Computed values

Q: What does DFT-r2SCAN give for rhombohedral Ca$_3$SiO$_5$?
A: The density is 3.09 g/cm³, the energy above competing phases is 52 meV/atom and the cohesive energy is 6.04 eV/atom.
Experimentally, Ca3SiO5 (R3m) has a density of 3.02 g/cm³ (hatrurite, X-ray density).

Q: What does r²SCAN's bands fitted to HSE06's (with spin-orbit coupling) give for ZrSnO$_4$ in #65?
A: The band gap of the bands used, in HSE06 with spin-orbit coupling is 3.89 eV.

Q: What does r²SCAN+rVV10 give for Ac$_3$SnSe$_2$ in #164?
A: The shear modulus is 30 GPa and the Young's modulus is 75 GPa.

Q: What does DFT-r2SCAN give for BaRh$_2$Zn$_3$ in #191 (spin-orbit: if heavy)?
A: The logarithmic mean energy of the phonons that couple is 8.1 meV and the product of λ and the phonons' mean square energy in r2SCAN, with any correction for spin-orbit coupling is 27 meV².

Q: What does DFT-r2SCAN give for stannite Cu$_2$MnSnS$_4$ in #121?
A: The net magnetic moment is 0.0 μB per atom.
When it is measured, the saturation moment per atom is 0.5875 μB (in a saturating field, 1.4 K, vibrating-sample magnetometry).

Task: estimate the DFT-r2SCAN result for the NiMnFeS$_4$ (101) surface in #74.
Answer: work function 6.0 eV

Task: estimate the DFT-r2SCAN result for the AgMg$_2$InS$_4$ (100) surface in #31.
Answer: surface energy 0.6 J/m²

Q: What does r²SCAN+rVV10 give for anti-Ruddlesden–Popper Ca$_4$As$_2$O in #139?
A: The density is 3.46 g/cm³, the energy above competing phases is -54 meV/atom and the cohesive energy is 4.53 eV/atom.

Task: estimate the DFT-r2SCAN result for AgZn2InTe4 in I-42m.
Answer: electronic permittivity by r2SCAN 8.69

Q: What does Boltzmann equation in r²SCAN, with Al's mass set to 69.7 give for ScAl$_3$N$_4$ in #8 (temperature: 300, mass of: Al, mass: 69.7)?
A: The share of the lattice thermal conductivity that is tunnelling between modes at 300 K by the Boltzmann equation in r2SCAN, with one element's mass changed is 0.00 %, the share of the heat-carrying phonons' scattering that is by four-phonon collisions at 300 K by the Boltzmann equation in r2SCAN, with one element's mass changed is 2.0 %, the free path beyond which half of the heat is carried at 300 K by the Boltzmann equation in r2SCAN, with one element's mass changed is 139.4 nm, the lattice thermal conductivity along a at 300 K by the Boltzmann equation in r2SCAN, with one element's mass changed is 68.45 W/(m K), the lattice thermal conductivity along b at 300 K by the Boltzmann equation in r2SCAN, with one element's mass changed is 90.71 W/(m K) and the lattice thermal conductivity along c at 300 K by the Boltzmann equation in r2SCAN, with one element's mass changed is 61.37 W/(m K).

Q: What does r²SCAN+rVV10 give for the (10-14) surface of InSn4Te5 in R-3m?
A: The surface energy is 0.4 J/m².

Task: estimate the DFT-r2SCAN result for CsCl-type ZrZn.
Answer: resistivity at 300 K 28 μΩ cm

Task: estimate the DFT-r2SCAN result for GaTa$_4$Te$_4$Se$_4$ in #216 (remark: the magnetic order is undecided).
Answer: net magnetic moment 0.1 μB per atom

Task: estimate the r²SCAN, with independent particles result for YPd$_{12}$Bi$_3$ in #123.
Answer: film's extinction coefficient k at 365 nm 2.77 and film's refractive index n at 365 nm 1.94

Q: What does DFT-r2SCAN give for the Ga$_4$SnSb$_2$Te (102) surface in #82?
A: The surface energy is 0.5 J/m².

Task: estimate the DD-RSH-CAM with spin-orbit coupling result for Pb$_6$WO$_6$(BO$_3$)$_2$ in #63.
Answer: calculated excess of the least direct gap over the band gap by DD-RSH-CAM 0.03 eV

Task: estimate the DFT-r2SCAN result for the Re$_2$C (10$\bar{1}$3) surface in #194.
Answer: work function 5.0 eV

Q: What does DFT-r2SCAN give for Ba$_5$SrO$_6$ in #12?
A: The density is 5.85 g/cm³, the energy above competing phases is 13 meV/atom and the cohesive energy is 5.20 eV/atom.

Task: estimate the DFT-r2SCAN result for the Zr$_2$Ni$_6$Cu (111) surface in #12 (NM calculation).
Answer: work function 4.4 eV

Task: estimate the r²SCAN+U result for Cu$_2$Mn(AsO$_4$)$_2$ in #2.
Answer: largest atomic moment 4.20 μB, magnetisation 0.00 T and lead of parallel spins over the best other order -27 meV per magnetic atom

Task: estimate the DFT-r2SCAN result for the CaNbO$_4$ (111) surface in #14.
Answer: surface energy 0.8 J/m²

Q: What does DFT-r2SCAN give for TaNbC$_2$ in #12?
A: The bulk modulus is 325 GPa.

Task: estimate the a thermal average over PBEsol's bands (fitted to HSE06's) result for Cd4TeSe3 in P-43m (carriers: electrons).
Answer: electrons' conductivity mass on HSE06's bands 0.118 mₑ

Q: What does r²SCAN+rVV10 give for K$_2$S$_2$O$_6$ in #150?
A: The shear modulus is 11 GPa and the Young's modulus is 29 GPa.